Computed values

Q: What does MGGAC give for Sc3CoCu2 intermetallic (P4/mmm)?
A: The magnetic moment is 0.09 μB per atom.

Task: estimate the HISS result for URhAl intermetallic (P-62m) (+0.75% uniaxial deformation along [0001]).
Answer: magnetic moment 0.74 μB per atom
Experimentally, URhAl (P-62m) has a net moment of 0.35 μB/atom (at 2 K, by magnetometry, on a single crystal).

Task: estimate the WC result for Fe2B (I4/mcm).
Answer: magnetic moment 1.06 μB per atom
In experiments on it, the saturation moment per atom is 1.27 μB (0 K, absolute saturation).

Task: estimate the HSEsol result for C10H8Cl2CuI2N2 (P-1) (+0.5% uniaxial deformation along [100]).
Answer: magnetic moment 0.04 μB per atom

Task: estimate the MS-B86bl result for FeZn6 (Fm-3m) (spins ferromagnetic).
Answer: magnetic moment 0.20 μB per atom

Q: What does DFT-PBEsol give for Ru3Co5 intermetallic (Cmmm)?
A: The magnetic moment is 0.48 μB per atom.

Q: What does TM give for hcp Co (P6_3/mmc) (-2.4% uniaxial deformation along [1-100])?
A: The magnetic moment is 1.61 μB per atom.
In the lab, unstrained Co (P63/mmc) shows a saturation moment per atom of 1.72 μB (single crystal, Magnetization curves down to 2.4 K).

Task: estimate the LDA (VWN) result for Sc3CoPt2 intermetallic (P4/mmm) (12 GPa) (remark: doubtful).
Answer: magnetic moment 0.02 μB per atom

Task: estimate the DFT-r2SCAN result for Ti3RhCo4Ir4 (P2/m).
Answer: magnetic moment 0.58 μB per atom

Q: What does DFT-r2SCAN give for Pt3PdNi4 intermetallic (P4mm)?
A: The magnetic moment is 0.60 μB per atom.

Q: What does WC give for HfFe2 (Fd-3m) (spins tetrahedral)?
A: The magnetic moment is 0.00 μB per atom.
Measurements on HfFe2 (Fd-3m) find a net moment of 1.12 μB/atom (at 4.2 K).

Q: What does WC give for RuAu7 intermetallic (Fm-3m) (in the RuIr7 lattice)?
A: The magnetic moment is 0.00 μB per atom.

Task: estimate the WC result for CoNi2Pd intermetallic (P4/mmm) ((001) in-plane biaxial strain of -1%).
Answer: magnetic moment 0.84 μB per atom

Task: estimate the r2SCAN+rVV10 result for Mn4Ni5 intermetallic (I4/mmm) (remark: not the ground state).
Answer: magnetic moment 1.99 μB per atom

Q: What does v2-sregTM give for Fe7Ni2 intermetallic (P-31m)?
A: The magnetic moment is 2.24 μB per atom.

Task: estimate the DFT-PBEsol result for CrPt5 intermetallic (Pm).
Answer: magnetic moment 0.00 μB per atom

Q: What does DFT (LDA) give for RuCo2AlC (P4/mmm) (remark: doubtful: the smearing may have much effect on the result)?
A: The magnetic moment is 0.00 μB per atom.

Task: estimate the DFT-r2SCAN result for TiCo2Al2 (R3m) (-2% uniaxial strain along [0001]).
Answer: magnetic moment 0.37 μB per atom

Q: What does DFT-r2SCAN give for Mn2CoNi3 intermetallic (Cmmm)?
A: The magnetic moment is 1.82 μB per atom.

Task: estimate the DFT-HSE06 result for Al2CoIr2FeSc2 (P-4m2).
Answer: magnetic moment 0.16 μB per atom

Q: What does DFT-r2SCAN give for strontium lanthanum vanadium oxide (SrLaVO4) (Cmmm)?
A: The magnetic moment is 0.29 μB per atom.

Q: What does DFT-PBEsol give for CoPt2Ni8 intermetallic (C2/m) ((010) in-plane biaxial strain of -0.5%)?
A: The magnetic moment is 0.68 μB per atom.

Task: estimate the r2SCAN-L result for hafnium manganese sulfide (Hf2MnS4) (C2/m).
Answer: magnetic moment 0.56 μB per atom

Q: What does mTASK give for L12 Pt3Co ((110) in-plane biaxial strain of +1%) (remark: doubtful: the run may have ended in a false, metastable or unconverged electronic or spin state)?
A: The magnetic moment is 0.88 μB per atom.
As measured, unstrained Co0.25Pt0.75 (Pm-3m) has a saturation moment per atom of 0.7 μB.

Task: estimate the EV93 result for Co3PtCu intermetallic (R3m) (10 GPa).
Answer: magnetic moment 1.08 μB per atom

Q: What does OFR2 give for palladium chromium telluride (Pd2CrTe4) (C2/m) (all spins aligned parallel) (remark: doubtful)?
A: The magnetic moment is 0.37 μB per atom.

Q: What does SCAN+rVV10 give for HfMnCrO6 (P312) (on the lattice of TiMnCrO6)?
A: The magnetic moment is 0.56 μB per atom.

Task: estimate the r2SCAN+D3(BJ) result for VW3S7Te (P3m1) (↑↓↑↓ spin stacking of (0001) planes).
Answer: magnetic moment 0.00 μB per atom

Task: estimate the DFT-r2SCAN result for Mn3Fe2Co2 intermetallic (Fmmm) ([001] axis strained by +2.4%, remaining dimensions unchanged).
Answer: magnetic moment 2.90 μB per atom

Task: estimate the DFT-HSE06 result for NiB2SiO6 (R-3).
Answer: magnetic moment 0.20 μB per atom

Task: estimate the DFT-HSE06 result for WCo7 (Fm-3m).
Answer: magnetic moment 1.69 μB per atom

Q: What does DFT-PBEsol give for Cr5Co intermetallic (Cmmm) (remark: doubtful)?
A: The magnetic moment is 0.44 μB per atom.